Simulation summary

MgO (Fm-3m) by r²SCAN0 => single-crystal elastic constant C33 334 GPa, single-crystal elastic constant C44 165 GPa, single-crystal elastic constant C66 165 GPa; vs measured: C44 = 155.8 GPa (293 K)
3C-SiC by r²SCAN+rVV10 => ΔH<sub>f</sub> -0.32 eV per atom; vs measured: formation enthalpy = -62.7 kJ/mol (3C, 298 K)
CsLiSO4 (Pnma) by r2SCAN => theoretical band gap E<sub>g</sub> 6.11 eV
alpha-BiNbO<sub>4</sub> by r2SCAN => lattice parameter along the a axis 5.710 Å, b-axis length 11.728 Å, c lattice constant 5.016 Å; vs measured: a = 5.683, b = 11.717, c = 4.985 Å (diffraction, on the paper's own axes)
zinc-blende CuBr by PBE => V/N 23.4 Å³ per atom; vs measured: volume = 23.03 Å³/atom (diffraction)
α-SnS (Pnma) by vdW-DF3-opt2 => longitudinal sound speed c<sub>l</sub> 3.53 km/s, transverse speed of sound 2.07 km/s, Debye temp. 231 K; vs measured: longitudinal speed of sound = 3715 m/s (ultrasonic pulse echo), transverse speed of sound = 1701 m/s (ultrasonic pulse echo), Debye temperature = 300 K (orthorhombic layer, calorimetric, three-dimensional Debye fit over narrow temperature range)
Cr<sub>2</sub>O<sub>3</sub> (R-3c) by HSEsol (remark: without LO-TO splitting) => highest optical phonon frequency at Γ 715 1/cm
antifluorite K2Se (Fm-3m) by HSE06+D3 => theoretical band gap E<sub>g</sub> 3.18 eV
A15 Nb<sub>3</sub>Pb by MACE-MPA-0 (a learned potential that was trained on PBE), at its own relaxed structure and not DFT's => ΔH<sub>f</sub> 0.08 eV per atom; vs measured: formation enthalpy = -41.6 kJ/mol (high-temperature direct synthesis calorimetry)
cubic Laves phase GdRh<sub>2</sub> by PBE+D3 => lattice parameter along the a axis 7.482 Å; vs measured: a = 7.47 Å (MgCu2 type, Rh-rich sample)
ilmenite (FeTiO<sub>3</sub>) by LDA => bulk modulus B<sub>0</sub> 224 GPa; vs measured: bulk modulus = 181 GPa (powder, synchrotron X-ray diffraction in a multi-anvil press)
BaIn<sub>2</sub>O<sub>4</sub> (P2<sub>1</sub>/c) by HSE06 => V/N 14.8 Å³ per atom; vs measured: volume = 14.68 Å³/atom (diffraction)